Simulation summary

Formula, Symmetry, System, Theory, Remark, Result, measured
Ni2SnZr2, "P4_2/mnm, No. 136", -, r²SCAN, -, lattice constant a 7.066 Å; lattice constant c 6.823 Å, "a = 7.032, c = 6.801 Å (single crystal, single-crystal X-ray diffraction)"
aqueous oxidation of the Si-Si bond of SiF-Si across the dimer of a nine-atom cage cut from Si(100) and capped with H (a cluster model of silicon) by HO2⁻, -, "1 M etchant, +3 explicit H2O, multi-step oxidation", LC-ωPBE-D3(BJ)/SMD//B3LYP-D4, this method missed its lab check, "Gibbs energy of the reactant complex relative to the separated reactants (25 °C) 19.9 kJ/mol; Gibbs energy of the first transition state relative to the separated reactants (Si-O forms and H transfer, 25 °C) 41.9 kJ/mol; Gibbs energy of the first intermediate relative to the separated reactants (adduct, 25 °C) -10.3 kJ/mol; Gibbs energy of the second transition state relative to the separated reactants (Si-Si breaks, 25 °C) 8.5 kJ/mol; Gibbs energy of the second intermediate relative to the separated reactants (with the bond broken and a new group on the center, 25 °C) -3.1 kJ/mol; Gibbs energy of the third transition state relative to the separated reactants (Si-O forms, O-O breaks and 2 H transfers, 25 °C) 60.0 kJ/mol", -
Pb-doped polar orthorhombic Hf0.5Zr0.5O2 (Pca2₁) with Pb on 3.12% of cation sites and charge-compensating vacancies on 1.56% of O sites, -, "at zero stress, single quasirandom Zr16Hf15PbO63 supercell without domain walls, tensor axes: 1 long axis, 3 along P (P = 0 in fluorite)", r2SCAN+rVV10, not checked against measurements, elastic constant C44 89 GPa; elastic constant C55 88 GPa; elastic constant C66 121 GPa, -
gas-phase ion-pair formation e⁻ + Zn(CH2Ph)Cl → Zn(CH2Ph)⁺ + Cl⁻ + e⁻, -, -, B2GP-PLYP-D3(BJ)//ωB97X-D3(BJ), not checked against measurements, thermochemical threshold energy at 0 K 7.62 eV, -
N2OSi2, -, "recoiling O atom, single 10.9 eV recoil event, 200-atom sinoite supercell with a > b > c at 0 K, struck atom 2-fold coordinated by Si, momentum along [0.34 -0.12 -1], at 70° to the direction of a bonded atom, initial line of flight passing 0.9 Å from the N atom 3.4 Å ahead", PBEsol on r2SCAN geometries, not checked against measurements, potential energy over the perfect crystal's (at the trajectory's highest frame) 8.60 eV, -
"AlMe2Cl adsorbed on fluorinated hexagonal La2O3(0001), with 15.0 F per nm²", -, "coverage 0.83 per nm², intact", r2SCAN+rVV10, "not checked against measurements; one of several forms of this termination; the surface is metastable, as it has a lower form", adsorption energy (against half a free [AlMe2Cl]2 molecule) -1.04 eV, -
pristine Ru(0001), -, "C atom (bonded to 3 C and Ru; one of 3 alike) of intact adsorbed (2,4-dimethylpentadienyl)(ethylcyclopentadienyl)ruthenium, adsorbed at an areal density of 0.99/nm²", RPBE ΔSCF on r2SCAN+rVV10 geometries, "its lab check passed, but had no case like this; partly dissociated, with a bond stretched by over 18%", "core-level C 1s binding energy (from the Fermi level, calibrated to one measured line) 284.79 eV", -
loss of O⁻ from MoOCl(OH) on gas-phase electron attachment to leave neutral MoCl(OH), -, -, B2GP-PLYP-D3(BJ)//ωB97X-D3(BJ), not checked against measurements, thermochemical threshold energy at 0 K 5.54 eV, -
amorphous Si3N4 with 4.3×10¹⁴ cm⁻² NH2 and 4.3×10¹⁴ cm⁻² NH, -, "reaction C3H7Cl2Si* + H2 → C3H8Cl2Si + H* at a full inhibitor layer of trichloro(propyl)silane (bound by Si(nPr)Cl3 + H* → SiC3H7Cl2* + HCl; 2.6 per nm²), 1.16 nm² periodic slab, gas held at 10 Pa", transition-state theory on HSE06-D3(BJ)//r2SCAN+rVV10, r2SCAN+rVV10 missed its lab check on layers' densities and losses; a higher saddle may lie on the way; its edge-sharing tetrahedra may be unusually reactive; one patch of a glass that a learned potential made; the slab has a lower form, Arrhenius activation energy of the reaction from the adsorbed state (250 °C) 2.00 eV; log10 of the rate constant of the reaction from the adsorbed state in s⁻¹ (250 °C) -9.3; log10 of the reverse rate constant in s⁻¹ (250 °C) -0.4; log10 of the reaction probability per collision (250 °C) -22.2, -
H/Si(111) at a coverage of one H on every top-layer Si atom, -, "etch step (*Si)3Si• + Br2(g) → (*Si)3SiBr + Br(g) (the dangling bond taking Br from Br2), A_cell = 1.15 nm²", rev-vdW-DF2//r2SCAN+rVV10, not checked against measurements; without the halogen atom's spin-orbit coupling, "reaction energy (from the separated reactants to the separated products) -1.35 eV; reaction energy (from the separated reactants to the adsorbed products, before desorption) -1.94 eV", -
"thermal ALD of Mo on Mo(110) from MoH2(EtCp)2, then O3, then H2", -, "doses: 10 Pa for 2 s then 100 Pa for 10 s then 100 Pa for 10 s, with 5 s purges", a mean-field microkinetic model on r2SCAN+rVV10//rev-vdW-DF2 (worse than guessing on published processes), "this model missed its lab check; the precursor already loosens a ligand as it lands; the model has no sink for the precursor's carbon, so any that stays limits growth; no sign that the precursor is stable; saturation is unsure, as dense layers rebuild the surface", highest temperature of the ALD window (scanned from 50 to 400 °C) 275 °C, -
AlI2/IrAl(110) with mixed Al/Ir termination, -, -, rev-vdW-DF2, "some starts fell apart, so it may be short-lived", shortest bond from adsorbate Al to surface Ir 2.35 Å; shortest bond from adsorbate Al to surface Al 3.10 Å; shortest bond from adsorbate I to surface Ir 2.77 Å; longest Al-I bond length within the adsorbate 2.80 Å, -